hybrid DFT (HSE06) gives TaSi [Cmcm] (remark: doubtful) a mean Fermi speed of 6.881 10⁵ m/s. r²SCAN+rVV10 gives Cd4MgSe2Te3 [Imm2] a cell volume per atom of 31.8 Å³ per atom. optB86b-vdW gives La2PtPdP2 [P-6m2] a calculated bandgap of 0.00 eV. MACE-MPA-0+D3(BJ) (machine-learned potential) predicts that t-selenium has a cell volume per atom of 28.7 Å³ per atom. As measured, Se (P3121) has a volume of 26.10 Å³/atom (diffraction). DFT (r2SCAN) gives ScNiF6 [P-1] (on the lattice of ScPtF6) a total magnetic moment per atom of 0.38 Bohr magnetons per atom. WC gives mercury(II) molybdate (HgMoO4) [C2/c] (uniaxially strained by +2.4% along [100]) a cell volume per atom of 13.1 Å³ per atom. As measured, unstrained HgMoO4 (C2/c) has a volume of 13.58 Å³/atom (diffraction). DFT (PBEsol) gives FeCu3Si6N6 [P-31m] a frequency of the lowest Γ-point optical mode (negative values denote imaginary frequencies) of -93.35 1/cm. DFT (r2SCAN) gives BaTiMnAs2O [Pmmm] a total magnetic moment per atom of 0.59 Bohr magnetons per atom.